Task: estimate the r2SCAN+rVV10 result for cubic Ge₃SiTe₄ (Pm3̄m, cubic).
Answer: mean atomic volume 26 Å3/atom

Experimentally, MgWO4 (P2/c) has a volume of 11.00 Å³/atom (diffraction).
Q: What does r2SCAN give for wolframite-type magnesium tungstate (P2/c, monoclinic)?
A: The mean atomic volume is 11 Å3/atom.

Q: What does r2SCAN give for half-Heusler MgNiBi (F-43m)?
A: The mean atomic volume is 20 Å3/atom.

Q: What does MS2 give for cubic PtBe₄Al (F4̄3m, cubic)?
A: The mean atomic volume is 10 Å3/atom.

Q: What does r2SCAN+rVV10 give for CaB2C6 (P6/mmm)?
A: The mean atomic volume is 11 Å3/atom.

Q: What does r2SCAN+rVV10 give for orthorhombic (SeOF₃)(AsF₆) (Pnma, orthorhombic)?
A: The mean atomic volume is 13 Å3/atom.

Q: What does r2SCAN give for cubic Ni₄SnSb₁₂ (Im3̄, cubic)?
A: The mean atomic volume is 23 Å3/atom.

Task: estimate the r2SCAN result for Mn5Ga3 (Cmmm).
Answer: mean atomic volume 14 Å3/atom

Task: estimate the r2SCAN result for orthorhombic KBaAlH₆ (Pnma, orthorhombic).
Answer: mean atomic volume 14 Å3/atom

In the lab, La2WO6 (Pmn21) shows a volume of 15.04 Å³/atom (298 K, diffraction).
Task: estimate the r2SCAN result for β-La₂WO₆ (P2₁2₁2₁, orthorhombic).
Answer: mean atomic volume 14 Å3/atom

When CuGaS2 (I-42d) is measured, the volume is 18.72 Å³/atom (diffraction).
Q: What does r2SCAN give for chalcopyrite copper gallium sulfide?
A: The mean atomic volume is 19 Å3/atom.

Q: What does r2SCAN+rVV10 give for RbAg2Cl3 (Cmcm)?
A: The mean atomic volume is 28 Å3/atom.

Q: What does r2SCAN give for orthorhombic LaRh₂B₂ (Fddd, orthorhombic)?
A: The mean atomic volume is 15 Å3/atom.

Q: What does r2SCAN+rVV10 give for YAlS3 (Ama2)?
A: The mean atomic volume is 25 Å3/atom.

In experiments on LaScO3 (Pnma), the volume is 13.31 Å³/atom (diffraction).
Q: What does r2SCAN+rVV10 give for LaScO3 (Imma)?
A: The mean atomic volume is 13 Å3/atom.

Q: What does r2SCAN give for tetragonal Ca₂Ni₆P₅ (I4/mmm, tetragonal)?
A: The mean atomic volume is 13 Å3/atom.

Task: estimate the r2SCAN result for orthorhombic RbInTe (Cmcm, orthorhombic).
Answer: mean atomic volume 40 Å3/atom

Q: What does r2SCAN give for monoclinic Nb₃SeS₃ (P2₁/m, monoclinic)?
A: The mean atomic volume is 20 Å3/atom.

Q: What does r2SCAN give for hexagonal ScAgGe (P6̄2m, hexagonal)?
A: The mean atomic volume is 18 Å3/atom.

Task: estimate the r2SCAN+rVV10 result for Ge2As2Te5 (P-3m1).
Answer: mean atomic volume 27 Å3/atom

Q: What does r2SCAN give for MnPd5 (Cmmm)?
A: The mean atomic volume is 15 Å3/atom.

Task: estimate the r2SCAN result for rhombohedral barium cyanamide.
Answer: mean atomic volume 20 Å3/atom

Q: What does r2SCAN give for rhombohedral MnIr₂Al₄ (R3̄m, rhombohedral)?
A: The mean atomic volume is 15 Å3/atom.

Task: estimate the r2SCAN+rVV10 result for MgAlO(PO4) (P21/c).
Answer: mean atomic volume 12 Å3/atom